We ran optB88-vdW on monoclinic BeAl6O10 (beryllium aluminum oxide) (P2_1/c) and found that its calculated direct gap E_g^dir is 5.45 eV.
We ran SCAN on cubic UO (uranium oxide) (Fm-3m) (remark: in its own antiferromagnetic order) and found that its total magnetic moment per atom is 0.00 μB per atom.
We ran revPBE+D3 on scheelite LiYF4 (remark: the highest polar mode's) and found that its TO phonon frequency at Γ is 428 cm-1.
We ran RPBE on scheelite-type BaMoO4 (I4_1/a) and found that its electronic contribution to the dielectric constant is 3.32.
We ran r²SCAN+rVV10 on tetragonal Sr3Cu2Sc2O5S2 (I4/mmm) and found that its cell volume per atom is 15.1 Å^3/atom. As measured, Sr3Cu2Sc2O5S2 (I4/mmm) has a volume of 15.42 Å³/atom (diffraction).
When α-AgGaO2 (R-3m) is calculated with HSE06 hybrid DFT, the bulk modulus B is 156 GPa. In experiments on it, the bulk modulus is 172 GPa (delafossite, powder, high-pressure X-ray diffraction).
When rhombohedral NaBO2 (R-3c) is calculated with revPBE, the calculated direct gap E_g^dir is 4.11 eV.
When Ni2SiO4 spinel is calculated with vdW-DF3-opt2, the bulk modulus B is 213 GPa. Experiment gives it a bulk modulus of 223 GPa (γ, spinel, powder, isothermal, assumed K' = 4.0, hydrostatic X-ray compression).
We ran B3LYP on TlGaTe2 (I4/mcm) and found that its lattice parameter along the a axis is 8.943 Å and its unit cell dimension c is 7.062 Å. Experimentally, it has a = 8.429, c = 6.865 Å (diffraction).
We ran r²SCAN+D4 on monoclinic ZnB12O14(OH)10 (P2_1/c) and found that its lattice parameter along the a axis is 11.447 Å, its lattice parameter b is 8.535 Å, its unit cell dimension c is 8.631 Å and its unit-cell angle β is 102.56 °.
When AlB2-type NbB2 (P6/mmm) is calculated with optB86b-vdW, the cell volume per atom is 9.2 Å^3/atom.
When hcp Gd is calculated with r²SCANh, the elastic constant C33 is 85.6 GPa, the elastic constant C44 is 24.9 GPa and the elastic constant C66 is 27.5 GPa. In the lab, it shows a C33 of 71.91 GPa (hexagonal, single crystal, 298 K) and a C44 of 20.75 GPa (295 K, measured values compiled by Hearmon).
We ran G0W0 from PBE on demicheleite-(Cl) (BiSCl) (Pnma) (on the r2SCAN+rVV10 structure) and found that its calculated energy gap is 2.63 eV. In experiments on it, the band gap is 1.89 eV (experimental value quoted from Springer Materials).
When half-Heusler YNiSb is calculated with GGA-PBE, the lattice parameter along the a axis is 6.366 Å. When YNiSb (F-43m) is measured, a = 6.312 Å (diffraction).
We ran optB88-vdW on iodargyrite (AgI) and found that its cell volume per atom is 35.6 Å^3/atom. In the lab, it shows a volume of 34.03 Å³/atom (diffraction).
We ran r2SCAN meta-GGA on cubic Co2FeSi (cobalt iron silicide) (Fm-3m) and found that its lattice parameter along the a axis is 5.596 Å. In the lab, Co2FeSi (Fm-3m) shows a = 5.64 Å (L2_1 Heusler, powder X-ray diffraction).
When orthorhombic Ca2Ge is calculated with r²SCAN+rVV10, the enthalpy of formation is -0.73 eV/atom.
When chalcopyrite ZnGeAs2 (I-42d) is calculated with rev-vdW-DF2, the elastic constant C33 is 95.2 GPa, the elastic constant C44 is 49.3 GPa and the elastic constant C66 is 48.4 GPa.
When Heusler Ni2VSn (Fm-3m) is calculated with HSE06 hybrid DFT (remark: in its own antiferromagnetic order), the total magnetic moment per atom is 0.00 μB per atom.
When ZrSiS (P4/nmm) is calculated with r²SCAN0, the lattice parameter along the a axis is 3.546 Å and the unit cell dimension c is 8.046 Å. Measurements on it find a = 3.545, c = 8.058 Å (tetragonal PbFCl type, single crystal, 293 K, single-crystal X-ray diffraction).
When cubic BaZrO3 (Pm-3m) is calculated with optB88-vdW, the lattice parameter along the a axis is 4.216 Å. In the lab, BaZrO3 (Pm-3m) shows a = 4.181 Å (cubic perovskite).
When half-Heusler TiPtSn (F-43m) is calculated with GGA-PBEsol, the cell volume per atom is 19.4 Å^3/atom. Experiment gives it a volume of 19.48 Å³/atom (diffraction).
When hexagonal Cs3As (cesium arsenide) (P6_3cm) is calculated with r2SCAN meta-GGA, the calculated direct gap E_g^dir is 0.33 eV.
We ran RPA on orthorhombic intermetallic YCu2 (Imma) (on the r2SCAN structure) and found that its cohesion energy is 3.82 eV/atom.